Calculations on uzonite (tetraarsenic pentasulfide) with G0W0 with the Bethe-Salpeter equation (from r²SCAN) yield an energy of the lowest-lying direct excitonic state at the G₀W₀+BSE level of 2.83 eV and a calculated exciton binding energy Eb accounted for in the optical band gap of 0.27 eV.
Calculations on hexagonal GaAuMg [P6̄2m] with r²SCAN+rVV10 yield a ρ_calc of 9.24 g/cm³, a decomposition energy (negative if stable) of -35 meV/atom, a cohesion energy of 3.32 eV per atom and an electronic DOS g(EF) of 0.26 per eV per atom.
With r²SCAN+rVV10, we obtain for a (101̄3)-oriented trigonal Sn₂Na₂Rb₂Sb₂BrCl surface [P3̄m1] (remark: may be polar) an E_surf of 0.45 J/m^2.
Calculations on monoclinic Ga₄In₈Bi₄O₂₁ [Cm] with DFT (PBEsol) yield a ρ_calc of 7.52 g/cm³, a decomposition energy (negative if stable) of 58 meV/atom and an electronic DOS g(EF) of 0.05 per eV per atom.
Calculations on orthorhombic VCdO₃ [Pnma] with HSE06, on the structure from r²SCAN+U yield an electronic dielectric constant of 4.03.
With r2SCAN meta-GGA, we obtain for monoclinic Sc₂Si₄O₁₁ [C2/c] (remark: without LO-TO splitting) a highest phonon wavenumber at q = 0 (without LO–TO splitting) of 1211 cm^-1.
With r²SCAN+U, an upper bound, we obtain for monoclinic InFeLa₂O₆ [C2/m] an energy gain from the polar distortion of 0.0 meV/atom and an energy barrier for polarization reversal of 0.0 meV/atom.
Calculations on cubic Au₂ScCa [Fm3̄m] with DFT (PBEsol) yield a volume per atom of 20.5 Å³ per atom.
Calculations on monoclinic BiSbTe₄ [Cm] with r²SCAN+rVV10 yield a shear modulus μ of 11 GPa and a modulus of elasticity of 28 GPa.
Calculations on tetragonal MoNb₂Se [P4/nmm] (spin-orbit: if heavy) with anisotropic Eliashberg theory in r²SCAN yield a r2SCAN superconducting critical temperature from the anisotropic Eliashberg equations with any spin–orbit coupling (SOC) correction applied of 9.4 K.
Calculations on Cs7NbBi2Sb2 [Pmn21] with HSE06 hybrid DFT yield a calculated direct band gap of 1.30 eV.
With r2SCAN meta-GGA, we obtain for rhombohedral Zn₁₂Cu₃Mg₂Ca₂ [R3̄m] (spin-orbit: if heavy) a r2SCAN resistivity of a square wire of width 8 nm at 300 K, including any spin-orbit correction of 27.9 uOhm cm.
With r2SCAN meta-GGA, we obtain for monoclinic Cs₄Te₃SeS₂ [Pm] a high-frequency dielectric constant ε∞ (r2SCAN) of 5.54.
Calculations on rhombohedral Pt₃S₂ [R3̄m] with vdW-DF-cx yield an enthalpy of formation of 0.21 eV per atom.
Calculations on RbNa(N3)2 [Pnma] with r²SCAN+rVV10 yield a volume per atom of 19.0 Å³ per atom.
With r2SCAN meta-GGA, we obtain for trigonal SnTi₂O₆ [P321] a volume per atom of 10.8 Å³ per atom.
Calculations on GdLu3O6 [R3] with HSE06 hybrid DFT yield a volume per atom of 14.1 Å³ per atom.
With DD-RSH-CAM with spin-orbit coupling, we obtain for rhombohedral Ge₂TeI₂ [R3̄m] a calculated Eg^dir − Eg (DD-RSH-CAM) of 0.00 eV.
With r2SCAN meta-GGA, we obtain for tetragonal Sn₂Zn₃K₂Sb₆ [I4̄] a total magnetic moment per atom of 0.00 Bohr magnetons per atom.
Calculations on LiMnF3 [P3c1] with r²SCAN+U, an upper bound yield an energy gain from the polar distortion of -15.1 meV/atom and an energy barrier for polarization reversal of 96.4 meV/atom.
With r2SCAN meta-GGA, we obtain for hexagonal W₃B₂C₂ [P6₃/mmc] a shear modulus μ of 291 GPa and a modulus of elasticity of 693 GPa.
With r²SCAN+U, we obtain for tetragonal PdNiZnO₄ [P4₁22] a K0 of 183 GPa.
With r2SCAN meta-GGA, we obtain for HfCdZn4 [F-43m] (no spin) a volume per atom of 16.2 Å³ per atom.
With HSE06 hybrid DFT, we obtain for rhombohedral Sc₃ZnMgSbS₈ [R3m] a volume per atom of 21.8 Å³ per atom.
Calculations on monoclinic In₄ScS₇ [C2/m] with r²SCAN+rVV10 yield a shear modulus μ of 29 GPa and a modulus of elasticity of 74 GPa.
With HSE06 hybrid DFT, we obtain for trigonal Os₂CaO₆ [P3̄1m] a calculated band gap of 2.31 eV.
Calculations on tetragonal MnAc₂O₄ [P4₂/ncm] with r²SCAN+U yield a ρ_calc of 8.62 g/cm³ and a decomposition energy (negative if stable) of 36 meV/atom.
Calculations on rhombohedral Re₂W₅Ti [R3̄m] with r2SCAN meta-GGA yield a bandwidth of hyperbolic dispersion of 0.00 eV, a chroma C* of 2, a L* of 77, an a* value of 2, a CIELAB yellow-blue coordinate b* of 0.0 and a smallest principal plasma frequency ħω_p of 5.23 eV.
With r²SCAN+rVV10, we obtain for rhombohedral Sr₂SbI [R3̄m] a volume per atom of 39.3 Å³ per atom.
With r2SCAN meta-GGA, we obtain for Ra2Pd2Au [Cmce] a shear modulus μ of 16 GPa and a modulus of elasticity of 43 GPa.
Calculations on B1 sodium fluoride with r²SCAN, at 300 K with vibrations yield an equilibrium volume at 300 K (r2SCAN + phonons) of 12.53 Å³ per atom. In the lab, it shows a volume of 12.49 Å³/atom (341 K, diffraction).
Calculations on PbHfO4 [Cmmm] with r2SCAN meta-GGA yield a high-frequency dielectric constant ε∞ (r2SCAN) of 5.16.